[SevenNet-l3i5 (machine-learned potential)] Hg4S3Te [P-4m2], P-4m2 atomic arrangement: average volume per atom = 29.3 Å3/atom
[DFT-PBE] Zn6B2C3O3 [Pmm2], under an applied pressure of 6 GPa: average volume per atom = 11.2 Å3/atom
[DFT (LDA)] antifluorite dicalcium germanide: average volume per atom = 29.6 Å3/atom; vs experiment: Ca2Ge (P63mc): volume 31.39 Å³/atom (diffraction)
[DFT-PBEsol] SbGaPAs [Pmm2]: average volume per atom = 25.8 Å3/atom
[PET-MAD-S 1.6 (machine-learned potential)] WTi3Si4 [Pmm2]: average volume per atom = 14.6 Å3/atom
[PET-OMAD-S (machine-learned potential)] Ba2InVO6 [P4/mmm]: average volume per atom = 13.5 Å3/atom
[CHGNet 0.3.0 (machine-learned potential)] Nb3GeS4O [P-6m2]: average volume per atom = 18.2 Å3/atom
[DFT-PBE] FeNiB2 [Pmn2_1], +2.4% (001) biaxial strain: average volume per atom = 8.1 Å3/atom
[MACE-MPA-0+D3(BJ) (machine-learned potential)] Al6PAs3Sb2 [Pmm2], [010] axis strained uniaxially by -1.2%: average volume per atom = 24.0 Å3/atom
[DFT-PBE] Bi2LuAlO6 [P4/mmm]: average volume per atom = 13.1 Å3/atom
[revPBE] MgMnTe2 [P-4m2] (remark: not the ground state): average volume per atom = 34.5 Å3/atom
[DFT-PBEsol] CoPtGeSi [Pmn2_1]: average volume per atom = 13.8 Å3/atom